Simulation summary

We ran r2SCAN meta-GGA on WNbO$_4$ [P-42$_1$m] and found that its V/N is 11 Å³/atom.
We ran HSE06 hybrid DFT on CuCrO$_2$ [C2/m] (under biaxial strain of +1% in the (001) plane, other dimensions fixed) and found that its magnetic moment per atom is 0.0 μB/atom.
We ran DFT-LDA on PbHgSeTe [P3m1] and found that its formation energy is -0.1 eV atom⁻¹.
We ran GGA-PBEsol on an atomically thin sheet of ordered WSe$_{1.5}$S$_{0.5}$ (remark: doubtful) and found that its ionization energy is 5.4 eV.
When PtPdGeSi [Pmc21] is calculated with r2SCAN meta-GGA, the density of states within about 0.2 eV of the Fermi energy is 0.235 states/eV per atom.
We ran WC on LiTaO3 [P4/mbm] (remark: doubtful: it includes the strain energy of another functional's geometry) and found that its relative energy E$_{rel}$ (reference: R3c structure) is 77.28 meV/atom.
When BaAgAs [P63/mmc] (+1.5% uniaxial strain along [0001]) is calculated with GGA-PBE, the length of lattice vector a is 4.649 Å, the lattice parameter c is 9.230 Å, the ρ is 6.154 g/cm^3, the average distance from each atom to its closest neighbor is 2.969 Å, the shortest As–neighbor distance in the first coordination shell is 2.684 Å and the distance from arsenic to the furthest atom in its first coordination sphere is 2.684 Å. In the lab, unstrained BaAgAs (P63/mmc) shows a = 4.607, c = 8.915 Å (powder XRD).
When ordered W$_{0.4}$Mo$_{0.6}$ [R-3m] (under an applied pressure of 5 GPa) is calculated with GGA-PBEsol, the density of states within about 0.2 eV of the Fermi energy is 0.770 states/eV per atom.
When BaTiO3 [Pm-3m] (on the lattice of BaSnO3) is calculated with MACE-MPA-0 (machine-learned potential), the arithmetic mean of the Voigt and Reuss shear moduli is 67.13 GPa, the Hill Young's modulus E$_H$ is 164.0 GPa, the elastic constant C$_{11}$ is 152.6 GPa, the elastic constant C$_{12}$ is 70.85 GPa, the elastic constant C$_{44}$ is 93.62 GPa and the Poisson's ratio (Hill) is 0.221. Experiment gives unstrained BaTiO3 (P4mm) a Poisson's ratio of 0.34 (ceramic, 298 K, about 99% dense, ultrasonic). Experiment gives unstrained BaTiO3 (cubic, Pm-3m) a Young's modulus of 120 GPa (ceramic, above Tc), a C11 of 214 GPa, a C12 of 140 GPa and a C44 of 119 GPa. Experiment gives unstrained BaTiO3 (tetragonal, P4mm) a shear modulus of 67 GPa (polycrystal, 293 K).
When HfSi$_2$ [Fm-3m] is calculated with GGA-PBE (remark: doubtful: it includes the strain energy of another functional's geometry), the relative energy E$_{rel}$ (reference: Cmcm structure) is 807.8 meV/atom.
We ran MACE-MPA-0 (machine-learned potential) on KTiHf2O6 [C2/m] and found that its arithmetic mean of the Voigt and Reuss shear moduli is 34.23 GPa, its Hill Young's modulus E$_H$ is 90.76 GPa, its Poisson's ratio (Hill) is 0.326, its longitudinal sound velocity v$_l$ (polycrystalline) is 4.755 km/s, its transverse elastic wave velocity in the polycrystal is 2.418 km/s and its Debye temperature from elastic constants is 324.9 K.
When KBiTi$_2$O$_6$ [P4/mmm] is calculated with GGA-PBE, the ρ is 6.023 g/cm^3, the average distance from each atom to its closest neighbor is 2.112 Å, the length of lattice vector a is 3.938 Å, the lattice parameter c is 7.819 Å and the mean Bi-site bond distance (CN = 12) is 2.703 Å. Experimentally, K0.5Bi0.5TiO3 (alloy, tetragonal, P4mm) has a density of 5.77 g/cm³ (ceramic, 298 K, X-ray density, powder XRD Rietveld).